PtCu3 (P-6m2) by EAM (force field) => volume 12.3 Å³/atom
HfWC (P3m1) by r²SCAN => volume 14.0 Å³/atom
ordered AlP0.5As0.5 (P-4m2) by PET-OMAD-S (machine-learned potential) => volume 21.6 Å³/atom
AlN by GGA-PBEsol => volume 10.5 Å³/atom; vs measured: volume 10.43 Å³/atom (diffraction)
Na2Te (Fm-3m), -2% uniaxial strain along [001] by LDA => volume 30.2 Å³/atom; vs measured: unstrained Na2Te (Fm-3m): volume 32.60 Å³/atom (diffraction)
AlB2-type HfB2 by GGA-PBE => volume 10.0 Å³/atom; vs measured: volume 9.90 Å³/atom (diffraction)
InAlO3 (R3m), under biaxial strain of -1.2% in the (0001) plane by GGA-PBEsol => volume 10.7 Å³/atom
rock-salt PbTe (Fm-3m), under biaxial strain of +0.5% in the (001) plane by GGA-PBEsol => volume 33.8 Å³/atom; vs measured: unstrained PbTe (Fm-3m): volume 33.73 Å³/atom (diffraction)
GaSb by LDA => volume 27.6 Å³/atom
cubic ReO3 by r²SCAN => volume 13.1 Å³/atom; vs measured: volume 13.02 Å³/atom (diffraction)
cubic BAs (F-43m), at 10 GPa by PET-OMat-S (machine-learned potential) => volume 13.1 Å³/atom; vs measured: BAs (F-43m) at ambient pressure: volume 13.63 Å³/atom (diffraction)
NaCl, at p = 2 GPa by PET-OMat-S (machine-learned potential) => volume 21.5 Å³/atom; vs measured: NaCl (Fm-3m) at ambient pressure: volume 22.19 Å³/atom (diffraction)
LiN3 (R-3m) by SevenNet-l3i5 (machine-learned potential) => volume 11.6 Å³/atom
YRh2Si2 (I4/mmm) by r²SCAN => volume 16.3 Å³/atom
BaPb2As2 (P-3m1) by GGA-PBE => volume 34.0 Å³/atom
ZrHf2C3 (P-3m1) by GGA-PBEsol => volume 12.4 Å³/atom
Ti2NbC2N (I4mm) by GGA-PBEsol => volume 10.1 Å³/atom
VF2 (Fm-3m) by GGA-PBEsol => volume 11.0 Å³/atom; vs measured: VF2 (P42/mnm): volume 12.44 Å³/atom (diffraction)
Sc6InSnC2 (Fm-3m) by LDA => volume 17.6 Å³/atom
hcp Tc (P63/mmc) by GGA-PBE => volume 14.4 Å³/atom; vs measured: volume 14.30 Å³/atom (diffraction)
zinc-blende Si0.5Ge0.5 by GGA-PBE => volume 22.1 Å³/atom
zinc-blende BP (F-43m), under biaxial strain of +1.5% in the (001) plane by r²SCAN => volume 11.9 Å³/atom; vs measured: unstrained BP (F-43m): volume 11.68 Å³/atom (diffraction)
Cu, uniaxial [111] strain of +1% by GFN1-xTB (tight binding) => volume 14.0 Å³/atom; vs measured: unstrained Cu (Fm-3m): volume 11.50 Å³/atom (diffraction)
ZnTe by GGA-PBEsol => volume 27.9 Å³/atom; vs measured: volume 28.22 Å³/atom (diffraction)
thortveitite-type Y2Si2O7 by PET-OMAD-S (machine-learned potential) => volume 13.0 Å³/atom; vs measured: volume 12.92 Å³/atom (280 K, diffraction)
nickeline (NiAs) (P63/mmc) by PET-MAD-S 1.6 (machine-learned potential) => volume 14.0 Å³/atom; vs measured: volume 14.07 Å³/atom (diffraction)
SrRh2P2 (I4/mmm) by MACE-MPA-0 (machine-learned potential) => volume 19.0 Å³/atom
Au, at p = 6 GPa by EAM (force field) => volume 16.3 Å³/atom; vs measured: Au (Fm-3m) at ambient pressure: volume 16.96 Å³/atom (diffraction)
PdAg2Sn (Fm-3m) by GGA-PBEsol => volume 17.3 Å³/atom
AlBAs2 (P-4m2) by PET-OMAD-S (machine-learned potential) => volume 18.0 Å³/atom
GaB2P3 (P3m1) by GGA-PBEsol => volume 14.1 Å³/atom
Sr4TeS3 (Pm-3m) by SCAN => volume 30.3 Å³/atom